DFT results

SiO2 [No. 33] was studied in DFT-PBE, where its average volume per atom equals 15.4 A^3/atom. When SiO2 (P3121) is measured, the volume is 12.62 Å³/atom (diffraction).

The (001) surface of tetragonal scheelite BiVO4 [I41/a] (11.8 Å film) was studied in DFT-PBE, where its ionization energy equals 7.27 eV.

Within DFT-PBEsol, a Se atom occupying a P lattice site (Se(P)) (next to 1 Ga and 3 In) in In2GaP2Bi [No. 156] (under -1% of biaxial strain in the (0001) plane (on the ordered crystal's own axes), 25% Se) is found to have a DOS within ~0.4 eV of EF of 0.257 states/eV per atom.

Ta substituting for Ir in CaIrO3 [Cmcm] (1 in 6) was studied in DFT-PBE (remark: doubtful), where its net spin magnetisation per cell equals 1.959 μ_B.

Within DFT-PBE, the (111) facet of bcc In (10.7 Å film) is found to have a DOS within ~0.2 eV of EF of 0.513 states/eV per atom.

Within r²SCAN+D4, Ga4TeSeS2 [No. 156] is found to have a mh* (harmonic average over directions) of 0.268 mₑ.

A P atom occupying a C lattice site (P(C)) in HfZr2CN2 [No. 164] (1 in 4) was studied in DFT-PBEsol, where its DOS within ~0.4 eV of EF equals 0.305 states/eV per atom.

Sn4SiGe3 [Cm] was studied in GFN1-xTB (tight binding), where its mixing enthalpy with respect to Imm2 SnGe and Imm2 SnSi equals -43.83 meV/atom.

The (100) facet of HfZrO4 [No. 59] (5.4 Å film) was studied in PBE0@PBE, where its computed min. direct gap equals 5.061 eV.

Within HSE06@PBE, the (11-20) facet of MgCdTe2 [No. 156] (4.5 Å film) is found to have a computed min. direct gap of 3.387 eV.

An Al atom occupying a Pb lattice site (Al(Pb)) in Au2PbP2 [No. 63] (16.7% Al) was studied in DFT-PBE, where its cell parameter a equals 3.282 angstrom, its cell length b equals 11.50 angstrom, its c equals 11.32 angstrom, its mean dopant-site bond length (CN = 9) equals 3.125 angstrom and its atomic volume change ΔΩ/Ω0 equals -1.380 %.

The (101) facet of gamma TiAl (4.6 Å film) was studied in DFT (LDA), where its DOS within ~0.2 eV of EF equals 1.635 states/eV per atom.